{"formula": "Cd3SSe2", "sg": "#8", "case": "-1% uniaxial strain along [001]", "xc": "DFT-r2SCAN", "calculated band gap [eV]": 1.20}
{"formula": "Pb2SSe", "sg": "#166", "case": "+0.5% biaxial strain in the (0001) plane", "xc": "DFT-PBEsol", "strain energy per atom [meV atom⁻¹]": 0.303, "average in-plane normal stress (+ tensile, − compressive) [GPa]": 0.386}
{"formula": "CaF2-type NiSi2", "measured": "volume = 13.17 Å³/atom (diffraction)", "xc": "DFT-PBE", "average volume per atom [Å³ per atom]": 13.4}
{"formula": "B2 TaRu", "sg": "#221", "xc": "PBE+rVV10L", "DOS within ~0.2 eV of EF [states/eV per atom]": 1.540, "avg. Fermi velocity vF [10⁵ m/s]": 3.373}
{"formula": "Hf2ZrSnO8", "sg": "#38", "xc": "SevenNet-0 (machine-learned potential)", "lowest optical phonon frequency at Γ (imaginary shown as negative) [cm^-1]": -43.30}
{"formula": "CoPd", "sg": "#166", "case": "+2% uniaxial strain along [0001]", "xc": "MEAM (force field)", "strain energy per atom [meV atom⁻¹]": 5.222, "uniaxial tensile stress (negative in compression) [GPa]": 6.406}
{"formula": "SnCl4", "sg": "#13", "xc": "DFT-PBE", "conduction-band effective mass [m_0]": 0.76}
{"formula": "HfZrN2", "sg": "#187", "xc": "DFT-PBE", "DOS within ~0.2 eV of EF [states/eV per atom]": 0.281}
{"formula": "TiV2NbO8", "sg": "#71", "xc": "SevenNet-0 (machine-learned potential)", "G_VRH [GPa]": 59.12, "VRH-averaged elastic modulus E [GPa]": 162.9, "polycrystalline Poisson's ratio ν (Hill average)": 0.378, "longitudinal wave velocity of the polycrystalline aggregate [km s⁻¹]": 8.047, "transverse wave speed cT in a polycrystalline solid [km s⁻¹]": 3.564, "Debye temperature derived from elastic moduli [K]": 538.1}
{"formula": "TiSi7C8", "sg": "#156", "xc": "DFT (LDA)", "lowest optical phonon frequency at Γ (imaginary shown as negative) [cm^-1]": 63.23, "mean clamped-ion dielectric constant": 8.574, "directionally averaged long-wavelength refractive index": 2.928}
{"formula": "MgGeO3 ilmenite", "measured": "MgGeO3 (Pbca): optical gap = 5.68 eV (polycrystal, 295 K, diffuse reflectance)", "xc": "DFT-PBEsol", "calculated Eg (direct) [eV]": 4.087}
{"formula": "InAlSb2", "sg": "#115", "case": "-1% uniaxial strain along [100]", "xc": "DFT-PBEsol", "calculated band gap [eV]": 0.45}